DFT results

Pb3CdSSe3 (R3m, no. 160) by DFT (PBEsol) -> lattice constant a 4.202 Å, lattice constant c 40.99 Å, density 7.971 g/cm³, mean distance to the nearest neighbour 2.931 Å, shortest distance from Cd to its first shell of neighbours 2.850 Å, longest distance from Cd to its first shell of neighbours 2.850 Å
sidorenkite (Na3MnCPO7) by DFT (PBEsol) -> lattice constant a 5.146 Å, lattice constant b 6.709 Å, lattice constant c 8.972 Å, density 2.990 g/cm³, mean distance to the nearest neighbour 1.691 Å, β of the conventional cell 90.25 ° [experimental value: a = 8.986, b = 6.736, c = 5.16 Å (300 K, powder X-ray diffraction, on the paper's own axes), density 2.9 g/cm³ (sidorenkite)]
Hf4Zr2C3N3 (Cm, no. 8), +1.2% equibiaxial strain in (010) by DFT (PBE) -> lattice constant a 17.18 Å, lattice constant b 3.250 Å, lattice constant c 5.732 Å, density 10.73 g/cm³, mean distance to the nearest neighbour 2.289 Å, shortest distance from Zr to its first shell of neighbours 2.296 Å
Ga2TeSe (P-3m1, no. 164), uniaxial strain ε = +0.75% along [1-100] by PBE+D3(BJ) -> lattice constant a 3.954 Å, lattice constant c 16.23 Å, density 5.253 g/cm³, mean distance to the nearest neighbour 2.518 Å, shortest distance from Se to its first shell of neighbours 2.528 Å, longest distance from Se to its first shell of neighbours 2.536 Å